First-principles data

Task: estimate the vdW-DF result for orthorhombic B5P2AsSb2 (#44).
Answer: volume 15 Å3/atom

Task: estimate the OFR2 result for cubic Fe3Ta (#225).
Answer: volume 12 Å3/atom

In the lab, TaCo2 (Fd-3m) shows a volume of 12.59 Å³/atom (diffraction).
Q: What does OFR2 give for TaCo2 (Fd-3m) (spins alternating (001) planes)?
A: The volume is 12 Å3/atom.

Task: estimate the HSE12s result for orthorhombic NiTa2HfSi4 (#25) (3 GPa).
Answer: volume 15 Å3/atom

Q: What does DFT-PBEsol give for monoclinic NbHfZnC (#10)?
A: The volume is 15 Å3/atom.

Q: What does DFT-PBEsol give for Rh4Ni3PtGe4 (P-43m) (at 6 GPa)?
A: The volume is 14 Å3/atom.

Task: estimate the r²SCAN+D3(BJ) result for monoclinic BiGaS (#12) (ε_biax = +0.5% in the (100) plane).
Answer: volume 27 Å3/atom

Task: estimate the HSE12s result for rhombohedral V2NbWC3 (#160).
Answer: volume 10 Å3/atom

Q: What does MACE-MPA-0 (machine-learned potential) give for rhombohedral PdBa2Se (#166)?
A: The volume is 36 Å3/atom.

Q: What does HSE12 give for tetragonal Sn5Fe (#140)?
A: The volume is 25 Å3/atom.

Task: estimate the DFT-PBEsol result for tetragonal InAg2CuBa (#107) (uniaxial strain ∥ [001]: +3%).
Answer: volume 24 Å3/atom

Task: estimate the hybrid DFT (HSE06) result for cubic SnBa6O8 (#225).
Answer: volume 21 Å3/atom

Task: estimate the DFT-PBEsol result for orthorhombic Sn4S3Te (#38) (ε_biax = +0.8% in the (100) plane).
Answer: volume 26 Å3/atom

Task: estimate the SCAN+rVV10 result for hexagonal SrNaSb (#194).
Answer: volume 31 Å3/atom

Q: What does DFT-PBEsol give for orthorhombic PtFeBaP2 (#22) (uniaxial strain ∥ [110]: -3%)?
A: The volume is 19 Å3/atom.

Task: estimate the DFT-PBEsol result for TiWMo2Co12 (P-6m2).
Answer: volume 11 Å3/atom

Task: estimate the HSE06+D3 result for AuS2Cl (C2221) (-1% uniaxial strain along [100]).
Answer: volume 25 Å3/atom

Q: What does DFT-PBEsol give for orthorhombic HgCd4S4Te (#44)?
A: The volume is 27 Å3/atom.

Task: estimate the DFT (r2SCAN) result for monoclinic SnGe2SeTe2 (#8).
Answer: volume 28 Å3/atom

Task: estimate the PET-OMAD-S (machine-learned potential) result for orthorhombic Al2YN3 (#38).
Answer: volume 12 Å3/atom

Q: What does r²SCAN+rVV10 give for monoclinic C6H3Cl3 (#15) (ε_biax = -1.6% in the (001) plane)?
A: The volume is 14 Å3/atom.

Task: estimate the r²SCAN+D3(BJ) result for trigonal ZrTeSe (#164).
Answer: volume 28 Å3/atom

Q: What does DFT (r2SCAN) give for rhombohedral Sn8AuPt3 (#148) (1.5 GPa)?
A: The volume is 24 Å3/atom.

Q: What does HSEsol give for cubic GaNiIrMg (#216)?
A: The volume is 13 Å3/atom.